Crystal, Space group, Case, Theory, Remark, Result, expt.
orthorhombic tridymite (silica), C2221, "neutral silicon vacancy defect, supercell of 36 atoms, under silicon-rich conditions", PBEsol, doubtful, E_form 14.8 eV, -
α-tin monoxide, P4/nmm, "2D sheet, 5-layer slab", PBE+D3(BJ), -, cleaving energy 0.6 J/m2, -
2H-SiC, P63mc, "neutral Si vacancy, 36-atom cell", r2SCAN, -, largest on-site spin moment 0.366 Bohr magnetons, -
RuNiGe2, P21, -, revPBE, doubtful, density of states within about 0.2 eV of the Fermi energy 0.195 states/eV per atom, -
InGaP2, P3m1, "(11-20) slab, 10.0 Å thick layer", r2SCAN, -, conduction band minimum below the vacuum level 3.8 eV, -
WMoTe4, P-6m2, "substitutional indium impurity at the tungsten site, substituted fraction x = 1/4", rev-vdW-DF2, -, substitution energy 2.1 eV, -
NaCu4SO3, P3m1, -, SCAN, doubtful: it includes the strain energy of another functional's geometry, excess enthalpy over a mechanical mixture of P-3m1 NaCu4S4 and P-3m1 NaCu4O4 62.23 meV per atom, -
Nb2AsP, Imm2, -, PBE, -, formation enthalpy -0.9 eV per atom, -
Ti8N5, P-4m2, "neutral nitrogen vacancy defect (site 3 of 4), supercell of 26 atoms, under titanium-rich conditions", PBEsol, -, E_form 0.3 eV, -
GaSe, -, "Ge substituting for Ga in a sheet, 1 in 18", PBEsol+D3(BJ), doubtful: it includes the strain energy of another functional's geometry, substitution energy 1.7 eV, -
Zn3Cd5S4Se2Te2, Cm, -, PET-MAD-S 1.6 (machine-learned potential), -, transverse sound velocity vt of the polycrystalline aggregate 1.921 km/s; Debye temperature ΘD from the average sound velocity 216.6 K, -
hafnium disilicide, Fddd, "(100) slab, 5.0 Å thick layer", PBE, -, density of states within about 0.2 eV of the Fermi energy 0.436 states/eV per atom, -
indium monoselenide, R3m, "2D sheet, 1-layer-thick film", r²SCAN+rVV10, -, calculated band gap 2.1 eV, "InSe (R3m): band gap = 1.48 eV (nanostructure, 5 layers, 300 K, Photoluminescence)"
HfZr2N3, C2/m, -, PBEsol, -, frequency of the lowest Γ-point optical mode (negative values denote imaginary frequencies) 114.6 cm⁻¹, -
InAlO3, R32, -, RPBE, -, volume per atom 11 Å³ per atom, -
PbZnTe2, P63mc, -, PBE+D3(BJ), -, conduction-band effective mass 0.27 m₀, -
antiperovskite Y3TlC, Pm-3m, "neutral antisite yttrium on the thallium sublattice, supercell size: 40 atoms, reference: pure elements", LDA, doubtful: it includes the strain energy of another functional's geometry, E_form 3.5 eV, -
CdHgZnTe3, Imm2, "(100) surface, 9.0 Å film", RPBE, -, conduction band minimum below the vacuum level 3.5 eV, -
In2Ga4As5P, Cm, -, SevenNet-l3i5 (machine-learned potential), -, volume per atom 25 Å³ per atom, -
HgCdSTe, P-4m2, "neutral tellurium vacancy defect (next to 4 Hg), 32-atom supercell", HSEsol, -, calculated largest energy gap near the Fermi level 1.114 eV; calculated gap between the highest occupied and lowest unoccupied levels 1.114 eV, -
Ti5Te4, I4/m, "neutral titanium self-interstitial, 27-atom supercell", LDA, -, density of states within about 0.4 eV of the Fermi energy 0.910 states/eV per atom, -
CoAg3Al6, P3m1, "substitutional cadmium impurity at the aluminum site (next to 1 Co), substituted fraction x = 1/18", PBE, -, lattice parameter a 4.311 Å; c 10.57 Å; average distance from the dopant site to its nearest neighbor 2.592 Å; per-atom volume change ΔV/V0 1.241 %, -
SnPt2Se6, C2/m, "2D sheet, 1-layer-thick film", LDA, -, ionisation energy 5.6 eV, -
rhombohedral aluminum carbide, -, "neutral carbon vacancy defect (6-fold site), -1.5% biaxial (0001) strain, 28-atom supercell, C-rich conditions", SevenNet-l3i5 (machine-learned potential), -, E_form 2.4 eV, -